DFT results

rock-salt MgTe, (110)-oriented surface, 12.5 Å film
functional: DFT (r2SCAN)
VBM depth below vacuum: 4.98 eV

InAl6 [C2/m], (100) surface, 9.4 Å film
functional: DFT (PBEsol)
work function: 4.12 eV

β-Li2SO4 [P21/c], (001) surface, 8.0 Å film
functional: MACE-MPA-0 (machine-learned potential)
γ_surf: 0.28 J/m²

AlN, (112̄0)-oriented surface, 6.3 Å film
functional: HSE06@PBE
electron affinity χ: 2.72 eV
measured: AlN (P63mc): electron affinity = 1.9 eV

ScAlO₃ [R3c]
functional: DFT (PBEsol)
lattice parameter a: 5.070 Å
lattice parameter c: 13.14 Å
crystallographic density Dx: 4.085 g/cm^3
average nearest-neighbor distance: 1.913 Å
minimum atomic pair distance r_min: 1.877 Å
measured: ScAlO3 (perovskite, Pnma): density = 4.28 g/cm³

hexagonal La₂O₂S, (112̄0)-oriented surface, 8.0 Å film
functional: DFT (PBEsol)
electron affinity χ: 1.73 eV

Cd₆SSe₅ [R3], substitutional In on the Cd site (InCd) (site 1 of 4), 1 in 12
functional: MACE-MPA-0 (machine-learned potential)
energy of substitution: 0.58 eV

PtFeCoNi₅ [Immm]
functional: DFT (PBEsol)
net spin moment: 0.99 μ_B/atom

zinc-blende SnGe, (110)-oriented surface, 4.3 Å film, hydrogen-capped
functional: DFT (PBEsol)
surface energy γ relative to the bulk crystal and gas-phase H₂: 0.412 J/m²

In₂Ga₅P₇ [Imm2], neutral vacancy on the In sublattice (VIn), 28-atom cell, from the pure elements
functional: DFT (PBEsol)
remark: doubtful
energy of formation: 3.84 eV

InAs, slab cut parallel to the (110) plane, about 9 Å thick, with P for the outermost As
functional: PBE+D4
VBM depth below vacuum: 5.09 eV

Ba2LaTaO6 [R-3]
functional: hybrid DFT (HSE06)
computed widest gap in the density of states around EF: 5.087 eV
computed gap between the highest occupied and lowest unoccupied levels: 5.087 eV

LaYB4C4 [P4/m], neutral Y vacancy, 40-atom cell
functional: DFT (PBEsol)
average outward relaxation of the first-neighbor shell around the defect: 0.023 Å
largest host-atom relaxation distance: 0.068 Å

wurtzite BP [P63mc], (10-10) surface, 8.3 Å film
functional: HSE06+D3(BJ)
computed Eg^dir: 2.585 eV
measured: BP (F-43m): smallest direct gap = 4.25 eV (film, photo- and electroreflectance)

WMoN₂ [P6₃/mmc], neutral N interstitial (Nᵢ), 32-atom cell
functional: revPBE
remark: doubtful: the average over energy may be far from the value at the Fermi level itself, and can even change the other way
electronic DOS in a window of about ±0.4 eV centered on the Fermi energy: 0.364 states/eV per atom

SrAg₂Ge₂ [I4/mmm], neutral Ag-on-Sr antisite defect (AgSr), 25-atom cell
functional: AM05
electronic DOS in a window of about ±0.4 eV centered on the Fermi energy: 0.355 states/eV per atom

Co2AlPb2 [P-3m1]
functional: RPBE
electronic DOS in a window of about ±0.2 eV centered on the Fermi energy: 0.836 states/eV per atom

trirutile-type MgTa₂O₆, (001)-oriented surface, 4.6 Å film
functional: HSE06@PBE
electron affinity χ: 4.96 eV

GeSi₇ [C2/m], neutral vacancy on the Ge sublattice (VGe), 32-atom cell
functional: DFT (PBEsol)
remark: doubtful: the cell, or its vacuum, may be too small for this result
average outward relaxation of the first-neighbor shell around the defect: 0.144 Å
largest host-atom relaxation distance: 0.801 Å

PbFCl-type BaFCl, (100)-oriented surface, 10.9 Å film
functional: PBE0@PBE
computed Eg^dir: 6.781 eV

Hf₃TiN₄ [P1̄], substitutional Mo on the Hf site (MoHf) (site 2 of 2), under +1.5% of biaxial strain in the (010) plane ({110} on the underlying cubic axes), 1 in 12
functional: DFT (PBE)
remark: doubtful
energy of substitution: 2.93 eV

L21 Ru₂FeSn, (110)-oriented surface, 8.7 Å film
functional: DFT (PBEsol)
electronic DOS in a window of about ±0.2 eV centered on the Fermi energy: 1.043 states/eV per atom
electron spin polarization in an energy window around EF: 23.67 %
largest on-site spin moment: 2.919 μ_B

trigonal K₃NaSe₂O₈
functional: DFT (LDA)
computed band gap: 3.83 eV

SrCaNi₄As₄ [C2/m]
functional: WC
electronic DOS in a window of about ±0.2 eV centered on the Fermi energy: 0.520 states/eV per atom